formula	space group	case	theory	volume [Å³/atom]	measured
InGa4Al3Sb8 (indium gallium aluminum antimonide)	R3m	under 1 GPa pressure	CHGNet 0.3.0 (machine-learned potential)	29.9	-
intermetallic Mg2CdPb	F-43m	-	PBE+D3(BJ)	23.9	-
MnZnTe2 (manganese zinc telluride)	P-6m2	-	DFT-PBE	30.0	-
caesium hexafluorosilicate	Fm-3m	[111] axis strained uniaxially by -2%	DFT (LDA)	17.7	unstrained Cs2SiF6 (Fm-3m): volume = 19.52 Å³/atom (diffraction)
InGaAlP3	P3m1	+2% biaxial strain in the (0001) plane	AM05	22.7	-
Rb2Ni3ZrF12	R-3m	-	PBE+U	16.8	-
BaNa2S2	P-3m1	-	PBE+D3(BJ)	26.9	-
ordered Si0.5Ge0.5	P3m1	-0.8% (0001) biaxial strain	DFT-PBE	21.8	-